{"formula": "defect chalcopyrite HgGa2S4", "sg": "I-4, tetragonal", "case": "-1% uniaxial strain along [001]", "xc": "PBEsol", "lattice constant a [Å]": 5.533, "c-axis lattice parameter [Å]": 10.13, "density ρ [g/cm³]": 5.015, "mean nearest-neighbor separation [Å]": 2.321, "min. Ga–1NN distance [Å]": 2.285, "distance from gallium to the furthest atom in its first coordination sphere [Å]": 2.286, "measured": "unstrained HgGa2S4 (defect chalcopyrite, I-4): density 5 g/cm³; unstrained HgGa2S4 (tetragonal, I-4): a = 5.507, c = 10.23 Å"}
{"formula": "VMoO5", "sg": "I4mm, tetragonal", "xc": "PBEsol", "average DOS within approximately ±0.2 eV of the Fermi level [states/eV per atom]": 0.301}
{"formula": "NiAg2Al3", "sg": "P4/mmm", "case": "+1.5% biaxial strain in the (001) plane", "xc": "RPBE", "calculated energy gap [eV]": 0.00}
{"formula": "WS2", "case": "sheet, +3.2% uniaxial strain in its plane, at right angles to a shortest lattice vector", "xc": "PET-OMat-S (machine-learned potential)", "elastic strain energy [meV/atom]": 11.40, "uniaxial stress (tension positive) [N/m]": 3.881}
{"formula": "Sc3Ti2N3O4", "sg": "Immm, orthorhombic", "xc": "PBEsol", "atomic volume [Å3/atom]": 11.1}
{"formula": "WMoSe2S2", "sg": "P3m1, trigonal", "xc": "GFN1-xTB (tight binding)", "calculated energy gap [eV]": 1.07, "measured": "WMoSe2S2 (alloy, P63/mmc): optical gap 1.74 eV (nanostructure, UV-Vis absorbance)"}
{"formula": "TaNbO5", "sg": "Cm, monoclinic", "case": "-1.5% biaxial strain in the (001) plane", "xc": "PET-MAD-S 1.6 (machine-learned potential)", "elastic strain energy [meV/atom]": 4.221, "half-trace of the in-plane stress tensor (compression negative) [GPa]": -2.522}
{"formula": "MgVB3O7", "sg": "Cmme, orthorhombic", "xc": "PBE+U", "E_f [eV per atom]": -2.73}
{"formula": "LuAu3Al7", "sg": "R-3c", "case": "-1% uniaxial strain along [11-20]", "xc": "r2SCAN", "mean transverse strain ε_trans [%]": 0.276}
{"formula": "HfTa3C2N2", "sg": "P3m1", "xc": "RPBE", "average DOS within approximately ±0.2 eV of the Fermi level [states/eV per atom]": 0.432}
{"formula": "WVO4", "sg": "P2_1/c, monoclinic", "case": "+1.6% biaxial strain in the (010) plane", "xc": "PBE", "lattice constant a [Å]": 5.659, "b [Å]": 4.642, "c-axis lattice parameter [Å]": 5.700, "density ρ [g/cm³]": 7.409, "mean nearest-neighbor separation [Å]": 1.970, "min. W–1NN distance [Å]": 1.947}
{"formula": "C54 NbSi2", "sg": "Fddd, orthorhombic", "xc": "PBE", "density ρ [g/cm³]": 5.569, "mean nearest-neighbor separation [Å]": 2.558, "lattice constant a [Å]": 4.815, "b [Å]": 8.501, "c-axis lattice parameter [Å]": 8.688, "average of the 10 shortest interatomic distances from the Nb site [Å]": 2.731, "measured": "NbSi2 (hexagonal, P6222): density 5.7 g/cm³ (298 K)"}
{"formula": "fcc Ir", "sg": "Fm-3m", "xc": "LDA", "atomic volume [Å3/atom]": 13.8, "measured": "volume 14.15 Å³/atom (diffraction)"}
{"formula": "V4Hf2C5", "sg": "R-3m, rhombohedral", "xc": "PET-OMat-S (machine-learned potential)", "compression modulus [GPa]": 233}
{"formula": "low cristobalite (SiO2)", "xc": "PBEsol", "min. optical phonon freq. at Γ (imag. as negative) [cm^-1]": 45.18}
{"formula": "MoNi3", "sg": "Pmmn, orthorhombic", "xc": "LDA", "remark": "doubtful: it includes the strain energy of another functional's geometry", "E_f [eV per atom]": -0.14}